DFT results

With DFT (r2SCAN), we obtain for MoCrLaN4 (space group Pnma) a site magnetic moment (max.) of 2.45 μ_B, a magnetization of 0.00 T and an energy of the lowest non-ferromagnetic order relative to the ferromagnetic state of -3.4 meV per magnetic atom.

With r²SCAN+U, we obtain for FeO (space group C2/c) an average volume per atom of 10.3 Å^3/atom. When FeO (R-3m) is measured, the volume is 10.07 Å³/atom (8 K, diffraction).

Calculations on BaNb2Ni (space group P4bm) with DFT (r2SCAN) yield a density of 5.53 g cm⁻³, an E_hull (compound itself excluded from the hull) of 73 meV atom⁻¹, a cohesive energy of 4.94 eV/atom and a total density of states (TDOS) at EF of 0.98 per eV per atom.

Calculations on MoAu2PtO6 (space group Pbca) with DFT (r2SCAN) yield a density of 9.91 g cm⁻³, an E_hull (compound itself excluded from the hull) of 84 meV atom⁻¹ and a cohesive energy of 4.47 eV/atom.

Calculations on NbTaSb2 (space group Imm2) with r²SCAN+rVV10 yield a density of 10.24 g cm⁻³, an E_hull (compound itself excluded from the hull) of 166 meV atom⁻¹, a cohesive energy of 5.31 eV/atom and a total density of states (TDOS) at EF of 0.10 per eV per atom.

Calculations on Nb6Mg3O11 (space group P-3m1) with hybrid DFT (HSE06) yield a calculated minimum vertical gap between the valence and conduction bands of 1.69 eV.

Calculations on Zr2GeO2 (space group Amm2) with DFT (r2SCAN) yield a ΔHf of -2.42 eV/atom.

Calculations on RuMn3N (space group P-4m2) (double counting: fixed, bands: r2scan, kelvin: 600) with r²SCAN+DMFT at 600 K with a fixed double counting yield a percentage of magnetic-ion-derived states at the poorer edge of the DMFT gap Eg, reported as 0 if Eg is zero or set by a wide band of 0.00 %.